1. Pd2CuAg (C2/m): GGA-PBE volume 15.1 Å³/atom
2. Na2LiAg2F5 (Imm2): GGA-PBE volume 13.5 Å³/atom
3. WVS3Te (P3m1): PBE+D3(BJ) volume 18.4 Å³/atom
4. Sr2CuO3 (Immm): GGA-PBE volume 15.0 Å³/atom [experiment: volume 14.54 Å³/atom (diffraction)]
5. Hf4WC5 (R-3m), +0.8% [0001] uniaxial strain: PET-MAD-S 1.6 (machine-learned potential) volume 12.0 Å³/atom
6. rutile SnO2 (P42/mnm): GGA-PBEsol volume 12.1 Å³/atom [experiment: volume 11.92 Å³/atom (diffraction)]
7. luzonite-type In3GaAs4 (P-43m): GGA-PBEsol volume 26.8 Å³/atom
8. FePtNi (P3m1), biaxially strained by -2% in the (0001) plane: EAM (force field) volume 11.8 Å³/atom
9. Ga6N3P2As (P3m1), biaxially strained by +1.2% in the (0001) plane: r²SCAN volume 16.2 Å³/atom
10. TiPN3 (Amm2): GGA-PBEsol volume 12.7 Å³/atom
11. MoP (P63/mmc): GGA-PBEsol volume 14.2 Å³/atom [experiment: MoP (P-6m2): volume 14.35 Å³/atom (diffraction)]
12. Pb4SSe3 (P4/mmm), -4.5% [001] uniaxial strain: GFN1-xTB (tight binding) volume 24.1 Å³/atom
13. Sn2Si3CGe4 (Imm2): vdW-DF volume 23.7 Å³/atom
14. CoNi4Si10 (I4/m), external pressure of 5 GPa: GFN1-xTB (tight binding) volume 14.0 Å³/atom
15. PtPdGeSi (Pm): PET-OMAD-S (machine-learned potential) volume 15.3 Å³/atom
16. InGaZnO4 (R3m), -3.6% [0001] uniaxial strain: BLYP volume 12.5 Å³/atom